{"compound": "ZnNaAs", "space_group": "P4/nmm", "method": "DFT-LDA", "volume per atom [Å³/atom]": 18.9}
{"compound": "HfSi", "space_group": "Cmmm", "system": "lattice parameters set to TiSi values", "method": "r2SCAN meta-GGA", "average nearest-neighbor distance ⟨d_NN⟩ [angstrom]": 2.629, "mean distance between the hafnium site and the 12 closest atoms [angstrom]": 2.741}
{"compound": "SnNiCoSi", "space_group": "P4mm", "system": "-1.5% biaxial strain parallel to (001), zero out-of-plane strain", "method": "r2SCAN meta-GGA", "average electron speed at the Fermi level [10⁵ m/s]": 3.635, "ΔE vs. the undeformed cell [meV/atom]": 6.973, "average in-plane stress (σ_xx + σ_yy)/2 (tensile > 0) [GPa]": -5.372}
{"compound": "SnCdSSe", "space_group": "Amm2", "system": "pressure: 6 GPa", "method": "vdW-DF", "volume per atom [Å³/atom]": 23.8}
{"compound": "YAgO3", "space_group": "P63cm", "method": "MACE-MPA-0 (machine-learned potential)", "heat of formation [eV/atom]": -1.87}
{"compound": "ZnHgCdTe3", "space_group": "P3m1", "method": "optB88-vdW", "remark": "doubtful: it includes the strain energy of another functional's geometry", "heat of formation [eV/atom]": -0.28}
{"compound": "1T-NbTe2", "space_group": "P-3m1", "method": "PBE+D3(BJ)", "unit-cell edge length a [angstrom]": 3.634, "c [angstrom]": 6.585, "crystallographic density D_x [g/cm3]": 7.676, "average nearest-neighbor distance ⟨d_NN⟩ [angstrom]": 2.789, "shortest Te nearest-neighbour distance [angstrom]": 2.789, "longest Te–neighbour distance in the first coordination sphere [angstrom]": 2.789, "lab value": "NbTe2 (C2/m): density = 7.6 g/cm³; NbTe2 (P-3m1): a = 3.66 Å (nanostructure)"}
{"compound": "NbCsO3", "space_group": "P4mm", "method": "r2SCAN meta-GGA", "remark": "doubtful", "reciprocal of the direction-averaged inverse hole effective mass [m_e]": 1.614}
{"compound": "ZnHg2Be", "space_group": "P2_1", "method": "r2SCAN meta-GGA", "density of electronic states g(E) within roughly 0.2 eV on either side of the Fermi level [states/eV per atom]": 0.260}
{"compound": "Ga2InAlO6", "space_group": "P-3m1", "system": "(0001) biaxial strain, ε = -1%", "method": "DFT (PBEsol)", "remark": "doubtful", "reciprocal of the direction-averaged inverse hole effective mass [m_e]": 1.617}
{"compound": "PdPtGe2", "space_group": "Pmn2_1", "system": "pressure: 5 GPa", "method": "SCAN", "density of electronic states g(E) within roughly 0.2 eV on either side of the Fermi level [states/eV per atom]": 0.239}
{"compound": "Cd6SSe4Te", "space_group": "P3m1", "method": "MACE-MPA-0 (machine-learned potential)", "volume per atom [Å³/atom]": 30.7}
{"compound": "CuPt-ordered In2AsSb", "space_group": "R3m", "method": "DFT (PBEsol)", "unit-cell edge length a [angstrom]": 4.460, "c [angstrom]": 21.88, "crystallographic density D_x [g/cm3]": 5.633, "average nearest-neighbor distance ⟨d_NN⟩ [angstrom]": 2.686, "shortest In nearest-neighbour distance [angstrom]": 2.637, "longest In–neighbour distance in the first coordination sphere [angstrom]": 2.823}
{"compound": "TaTiPb2O6", "space_group": "P4/mmm", "system": "uniaxial [110] strain of +0.8%", "method": "SCAN", "remark": "doubtful", "highest spin magnetic moment among all atomic sites [μ_B]": 0.530}
{"compound": "NbIr2RuO8", "space_group": "Cmmm", "method": "MACE-MPA-0 (machine-learned potential)", "volume per atom [Å³/atom]": 11.4}
{"compound": "In2Cd", "space_group": "Fm-3m", "system": "lattice parameters set to AuIn2 values", "method": "r2SCAN meta-GGA", "density of electronic states g(E) within roughly 0.2 eV on either side of the Fermi level [states/eV per atom]": 0.333, "average electron speed at the Fermi level [10⁵ m/s]": 13.56}